Formula & Space group & System & lab value & Functional & Remark & Result \\
\hline
UAu$_2$ & Cmmm & (001)-plane biaxial strain: +3% & - & SevenNet-l3i5 (machine-learned potential) & - & energy relative to the unstrained cell 23.38 meV/atom; mean in-plane stress, positive in tension 5.412 GPa \\
Nb$_3$Mo$_2$Ru$_5$ & P4/mmm & - & - & HSE06 & - & calculated band gap 0.00 eV \\
ordered Al$_{0.5}$Ga$_{0.5}$NbO$_4$ & Cm & - & - & GGA-PBEsol & doubtful: two programs disagree under PBEsol & hole mass (harmonic mean over directions) 2.720 m_e \\
Fe$_3$IrN & Pm$\bar{3}$m & - & - & r2SCAN-L & - & calculated band gap 0.00 eV \\
fergusonite yttrium tantalate & C2/c & - & band gap = 5.0 eV (transmittance) & HSE06@PBE & - & calculated band gap 5.90 eV \\
Au$_2$TeBr$_6$ & R$\bar{3}$ & - & - & MACE-MPA-0+D3(BJ) (machine-learned potential) & - & shear modulus (Hill average) 3.31 GPa; Young's modulus (Hill average) 9.25 GPa; elastic constant C11 26.41 GPa; elastic constant C12 24.18 GPa; elastic constant C13 6.61 GPa; elastic constant C33 17.99 GPa \\
AlGaSnBi$_2$ & P4/nmm & - & - & r²SCAN & doubtful: it includes the strain energy of another functional's geometry & formation energy 0.25 eV/atom \\
ordered HgS$_{0.5}$Se$_{0.5}$ & R3m & R3m ordered phase, 12% dissimilar pairs & - & SOGGA & doubtful: it includes the strain energy of another functional's geometry & energy relative to the R3m order with 25% unlike pairs -0.174 meV/atom \\